Formula & Symmetry & Functional & Average volume per atom [Å3/atom] & observed \\
\hline
Cl2 O1 Sr2 & Cmmm & DFT-r2SCAN & 24.1 & - \\
Cu2MgSiSe4 & P-3m1 & DFT-PBE & 23.2 & Cu2MgSiSe4 (Pmn21): volume 21.98 Å³/atom (293 K, diffraction) \\